crystal; space group; system; theory; remark; result; experimental value
AgNCO; P2_1/m; N-site Sn (Sn_N), 1 in 8; r²SCAN+D3(BJ); -; "computed widest gap near the Fermi level 1.162 eV; computed gap between filled and empty levels 0.650 eV"; -
hexagonal GaYO3; P6_3cm; -; hybrid DFT (HSE06); -; "computed widest gap near the Fermi level 4.769 eV; computed gap between filled and empty levels 4.769 eV"; -
Zn3NaKO4; Cm; -; hybrid DFT (HSE06); -; "computed widest gap near the Fermi level 2.861 eV; computed gap between filled and empty levels 2.861 eV"; -
Al4In3P6As; Cm; -; r²SCAN+D4; -; "computed widest gap near the Fermi level 1.804 eV; computed gap between filled and empty levels 1.804 eV"; -
spinel Cr2HgO4; -; -; hybrid DFT (HSE06); -; "computed widest gap near the Fermi level 2.451 eV; computed gap between filled and empty levels 2.451 eV; largest spin moment on one atom 2.922 μB"; ordered moment = 1.74 μB (for Cr, assuming a single magnetic phase, at a low temperature, by neutron diffraction, on a polycrystal)
GeSe2; I-42d; -; HISS; -; "computed widest gap near the Fermi level 2.927 eV; computed gap between filled and empty levels 2.927 eV"; GeSe2 (amorphous): optical gap = 2.2 eV (optical absorption)
PbSe2; I4/mcm; -; hybrid DFT (HSE06); -; "computed widest gap near the Fermi level 0.290 eV; computed gap between filled and empty levels 0.290 eV"; -
PdCaO3; P6_322; -; hybrid DFT (HSE06); -; "computed widest gap near the Fermi level 3.314 eV; computed gap between filled and empty levels 3.314 eV"; -
anti-bixbyite Mg3N2; -; Mg-site Pd (Pd_Mg), 1 in 24; hybrid DFT (HSE06); -; "computed widest gap near the Fermi level 1.282 eV; computed gap between filled and empty levels 1.282 eV"; undoped Mg3N2 (anti-bixbyite, Ia-3): band gap = 2.8 eV
In4PAs2Sb; P1; -; hybrid DFT (HSE06); -; "computed widest gap near the Fermi level 0.238 eV; computed gap between filled and empty levels 0.238 eV"; -
Zn2CdMg2Te5; I-4m2; Mg-site Sb (Sb_Mg), 1 in 6; r²SCAN+D3(BJ)-ATM; doubtful: the cells may differ in a second way, such as a distortion that only some of them made, so their differences needn't come from the stated change; "computed widest gap near the Fermi level 0.599 eV; computed gap between filled and empty levels 0.599 eV"; -
In2Sc3YN6; P2/m; neutral Sc vacancy (V_Sc) (site 1 of 2), 24-atom cell; DFT (r2SCAN); -; "computed widest gap near the Fermi level 1.276 eV; computed gap between filled and empty levels 0.000 eV"; -
W2Se3Te; Pmm2; Te-site Sb (Sb_Te), 1 in 4; hybrid DFT (HSE06); -; "computed widest gap near the Fermi level 0.888 eV; computed gap between filled and empty levels 0.000 eV"; -
BaLi2CsBr5; P4/mmm; Br-site Se (Se_Br) (6-fold site), 1 in 20; hybrid DFT (HSE06); doubtful: the run may have ended in a false, metastable or unconverged electronic or spin state; "computed widest gap near the Fermi level 3.709 eV; computed gap between filled and empty levels 0.000 eV"; -
Na2CsF3; Immm; F-site S (S_F) (6-fold site), 1 in 15; DFT-PBEsol; -; "computed widest gap near the Fermi level 3.499 eV; computed gap between filled and empty levels 0.286 eV"; -
Ba3SrTa2O9; P-3m1; Ni substituting for Ta, 1 in 4; r²SCAN+rVV10; doubtful; computed widest gap near the Fermi level 1.931 eV; -
Al2Ga3ScN6; P-4m2; Ga-site Ge (Ge_Ga) (site 1 of 2), 1 in 12; DFT (r2SCAN); -; "computed widest gap near the Fermi level 2.661 eV; computed gap between filled and empty levels 0.000 eV"; -
ZnMg3Se4; P-43m; Se-site Te (Te_Se), 6.25% Te; DD-r²SCANH; -; "computed widest gap near the Fermi level 3.814 eV; computed gap between filled and empty levels 3.814 eV"; -
HgAg2GeTe4; I-4; Hg-site Cd (Cd_Hg), 1 in 4; HSEsol; -; "computed widest gap near the Fermi level 0.499 eV; computed gap between filled and empty levels 0.499 eV"; -
MgHg2Zn3Te6; P3m1; -; SCAN+rVV10; -; "computed widest gap near the Fermi level 0.367 eV; computed gap between filled and empty levels 0.367 eV"; -
Ba2AgO6I; R-3; -; DSH; -; "computed widest gap near the Fermi level 3.169 eV; computed gap between filled and empty levels 3.169 eV"; -
cassiterite (SnO2); -; Sn-site Zn (Zn_Sn), 1 in 8; DFT (r2SCAN); -; "computed widest gap near the Fermi level 1.752 eV; computed gap between filled and empty levels 0.000 eV"; SnO2 (P42/mnm): band gap = 3.6 eV (n-type)
Al2Ge2O7; P2_1/m; Ge-site Sb (Sb_Ge) (site 1 of 2), 1 in 8; SOGGA11-X; doubtful; computed widest gap near the Fermi level 3.205 eV; -
Li2CrO2F; P-3m1; Hg substituting for Li, 1 in 8; hybrid DFT (HSE06); "not the ground state; doubtful"; computed widest gap near the Fermi level 1.568 eV; -